DFT results

Ga2GeSiO7 in Cm, (010) surface, 12.2 Å film | PBE+D3(BJ) | EA: 5.40 eV
Y3In2N5(11-20) surface in #166, 3.4-Å-thick slab | DFT-HSE06 | EA: 2.65 eV
γ-InSe in R3m, sheet, 3 layers | PBE+D3(BJ) | EA: 4.69 eV [experiment: InSe (layered, R3m): electron affinity = 4.45 eV (few layers)]
chalcopyrite silver gallium sulfide(110) surface in #122, 4.0-Å-thick slab | HSE06@PBE | EA: 3.53 eV
3R-molybdenum diselenide in #160, 2D sheet, 5 layers thick | DFT (LDA) (remark: doubtful) | EA: 4.51 eV
Ga3Te2Se, 2D sheet | DFT-PBEsol | EA: 3.59 eV
InGaS3 in C2/m, (110) surface, 11.0 Å film | DFT (LDA) | EA: 5.49 eV
wurtzite zinc telluride(10-10) surface in #186, 11.1-Å-thick slab | DFT-PBEsol | EA: 3.50 eV [experiment: ZnTe (cubic, F-43m): electron affinity = 3.5 eV]
KCl (potassium chloride), (001) face, 12.5-Å-thick slab | DFT-PBEsol | EA: 1.22 eV [experiment: KCl (Fm-3m): electron affinity = 0.413 eV]
GaInAsBi(11-20) surface in #156, 8.7-Å-thick slab | HSE03 | EA: 3.60 eV
ordered Sn0.25Ge0.75(11-20) surface in #160, H-terminated 6.4 Å slab | DFT-r2SCAN | EA: 3.64 eV
orthorhombic germanium monosulfide in #62, 2D sheet, number of layers: 1 | rev-vdW-DF2 | EA: 3.57 eV [experiment: GeS (Pnma): electron affinity = 4.11 eV (photoemission ionisation energy minus band gap)]
InSb3Te6, 2D sheet | PBE+D4 (remark: doubtful) | EA: 4.56 eV
high-temperature clinoenstatite (MgSiO3) in C2/c, (001) surface, 5.0 Å film | DFT-PBE | EA: 2.54 eV
Hf2ZrS3Se3, neutral S_{Se} (next to 1 Hf and 2 Zr) in a sheet, 27-atom simulation cell | DFT-PBEsol | EA: 5.17 eV
SnSSe in #12, 2D sheet, number of layers: 1 | LDA+SOC | EA: 5.62 eV
ordered Ge0.5Si0.5O2(110) surface in #20, 5.0-Å-thick slab | vdW-DF-cx | EA: 3.95 eV
SrGeTeS6(11-20) surface in #149, 6.3-Å-thick slab | HSEsol (remark: doubtful: the cells may differ in a second way, such as a distortion that only some of them made, so their differences needn't come from the stated change) | EA: 4.43 eV
orthorhombic magnesium silicon nitride(100) surface in #33, 10.6-Å-thick slab | AM05 | EA: 2.28 eV
wurtzite AlN in P63mc, (11-20) surface, 4.7 Å film | HSE06@PBE | EA: 3.01 eV [experiment: AlN (wurtzite, P63mc): electron affinity = 1.9 eV (298 K)]
ordered Ga0.8Al0.2As(100) surface in #82, 18.0-Å-thick slab | PBE+D4 | EA: 4.00 eV
ordered Cd0.2Hg0.8Te(11-20) surface in #160, 6.9-Å-thick slab | DFT-PBEsol | EA: 4.11 eV
KFeCl3(001) surface in #62, 14.2-Å-thick slab | DFT-PBEsol | EA: 4.04 eV
GaAlN2 in P3m1, (11-20) surface, 4.8 Å film | PBEsol+D3(BJ) | EA: 3.97 eV